Computed values

cubic lithium copper titanium sulfide (LiCu₃TiS₄) [P4̄3m, no. 215]
functional: SCAN
lattice constant a: 5.456 Å
observed: a = 5.506 Å (single crystal, 293 K, single-crystal X-ray diffraction)